Calculated properties

GGA-PBEsol gives the hafnium zirconium titanium oxide HfZr2TiO8 in Cm, monoclinic (-3.6% uniaxial strain along [100]) a calculated minimum direct band gap of 3.041 eV.
GGA-PBEsol predicts that the barium strontium iridium oxide Ba2SrIrO6 in Fm-3m, cubic (-2% uniaxial strain along [001]) (remark: not the ground state; doubtful) has an average DOS within approximately ±0.2 eV of the Fermi level of 0.878 states/eV per atom and a spin polarization near E_F of 26.18 %.
GGA-PBEsol predicts that RbYOTe in Pmm2 (-0.75% biaxial strain in the (001) plane) has a strain energy of 0.638 meV per atom and a mean in-plane stress σ_∥ (positive = tensile) of -0.390 GPa.
HSE06@PBE gives the magnesium iodide MgI2 in R-3m, rhombohedral (-1.6% biaxial strain in the (0001) plane) a calculated band gap of 4.09 eV.
r²SCAN gives ordered NiSi0.25Ge0.75 in Pm, monoclinic (+3% biaxial strain in the (001) plane, other dimensions held) an average DOS within approximately ±0.2 eV of the Fermi level of 0.305 states/eV per atom.
DFT-LDA predicts that the cadmium tin oxide CdSnO2 in P4mm, tetragonal (on the lattice of MgSnO2) has a calculated minimum direct band gap of 0.888 eV.
GGA-PBEsol gives MgCdZn2S4 in P3m1 (-1.5% biaxial strain in the (0001) plane) a cell volume per atom of 20.9 Å3/atom.
PBE+D3(BJ) predicts that SiC3 in Pmm2, orthorhombic has a distance from C to its farthest first-shell neighbor of 1.684 Å.
r²SCAN gives TiRh2Al intermetallic in P4/mmm, tetragonal a cell volume per atom of 14.0 Å3/atom.
MS2 gives TaNb2AsO10 in Pm, monoclinic (on the lattice of TaNb2VO10) (remark: doubtful) a directional harmonic mean hole mass ⟨1/m_h*⟩⁻¹ of 9.081 m_0.
HSE predicts that the lanthanum iron aluminum oxide La2FeAlO6 in R-3, rhombohedral (+1.5% biaxial strain in the (0001) plane) (remark: not the ground state) has a calculated band gap of 3.58 eV.
optB88-vdW gives the tantalum oxide Ta2O5 in C2/m, monoclinic (-1.5% biaxial strain in the (001) plane) an electron band mass of 0.46 m_0.
GGA-PBEsol gives GeTaNbO6 in P42nm, tetragonal a cell volume per atom of 12.2 Å3/atom.
r²SCAN predicts that ordered PbGe0.5Si2.5 in Cm, monoclinic has a heat of formation of 0.28 eV atom⁻¹.
DFT-LDA gives rocksalt SnS a cell volume per atom of 23.1 Å3/atom. In the lab, it shows a volume of 24.39 Å³/atom (diffraction).
GGA-PBEsol gives the sodium niobium bismuth oxide Na2NbBiO6 in R-3, rhombohedral an electron band mass of 0.52 m_0.
GGA-PBE gives cubic Rb2AgSbCl6 a cell volume per atom of 31.0 Å3/atom.
GGA-PBE predicts that the titanium tantalum silicide TiTaSi4 in F222, orthorhombic (-2.4% uniaxial strain along [100]) has an a of 4.702 Å, a cell length b of 8.359 Å, a unit-cell edge length c of 8.668 Å, a density of 6.651 g/cm^3, a mean nearest-neighbor separation of 2.544 Å and a minimum distance from Ta to its nearest neighbors of 2.593 Å.
GFN1-xTB (tight binding) predicts that ordered W0.75Mo0.25Se2 in Pmm2, orthorhombic (+3% biaxial strain in the (010) plane, other dimensions held) has a calculated band gap of 0.93 eV.
GW (G₀W₀@PBE) gives cinnabar HgTe (+0.75% biaxial strain in the (0001) plane) a calculated band gap of 0.71 eV. Experiment gives unstrained HgTe (F-43m) a band gap of 0.0 eV (300 K).
HSE06@PBE predicts that Pb2SiSe4 in P21/c, monoclinic (+2% uniaxial strain along [001]) has a calculated minimum direct band gap of 2.294 eV.
GGA-PBE gives CdZnSe2 in R3m a cell volume per atom of 26.6 Å3/atom.
r²SCAN gives HgMg3S3Se in P3m1, trigonal (on the lattice of HgCd3S3Se) a K_0 of 39 GPa.
r²SCAN predicts that Pb4C3Ge in Amm2, orthorhombic has an average DOS within approximately ±0.2 eV of the Fermi level of 0.173 states/eV per atom.
HSE06@PBE predicts that a freestanding sheet of CdSeMoO6 (-3% biaxial strain in its plane) has an electron affinity χ of 4.54 eV.
GGA-PBEsol predicts that Au3Ag2Sn intermetallic in C2/m, monoclinic has an average DOS within approximately ±0.2 eV of the Fermi level of 0.231 states/eV per atom.
GGA-PBE gives WMo2Ni2 intermetallic in C2/m, monoclinic (+2% uniaxial strain along [100], other dimensions held) an average DOS within approximately ±0.2 eV of the Fermi level of 0.737 states/eV per atom, a strain energy of 6.770 meV per atom and a longitudinal stress in uniaxial tension (+) or compression (−) of 7.833 GPa.
GGA-PBEsol gives HfZn2Al intermetallic in P4/mmm, tetragonal (on the lattice of HfZn2Ga) a mean nearest-neighbor separation of 2.783 Å and a mean distance d_avg of the 12 nearest atoms from the Al site of 2.812 Å.
MACE-MPA-0+D3(BJ) (machine-learned potential) gives the potassium lithium niobium oxide KLiNb2O6 in R3, rhombohedral (remark: without LO-TO splitting) a highest phonon wavenumber at q = 0 (without LO–TO splitting) of 880 cm⁻¹.
r²SCAN+D3(BJ) gives a freestanding sheet of ordered Mg0.5Cd0.5Cl2 (+1.5% biaxial strain in its plane) a calculated band gap of 5.03 eV.
DFT-LDA predicts that ordered AlAs0.5Sb0.5 in R3m, rhombohedral (+2.4% biaxial strain in the (10-10) plane) has a lowest optical-branch frequency at the BZ center (negative for an imaginary mode) of 62.98 cm⁻¹.
rev-vdW-DF2 predicts that the hafnium platinum sulfide HfPtS4 in P2/m, monoclinic (-1.2% biaxial strain in the (100) plane) has an a of 5.801 Å, a cell length b of 3.564 Å, a unit-cell edge length c of 5.840 Å, a density of 6.906 g/cm^3, a mean nearest-neighbor separation of 2.448 Å and a minimum distance from Pt to its nearest neighbors of 2.421 Å.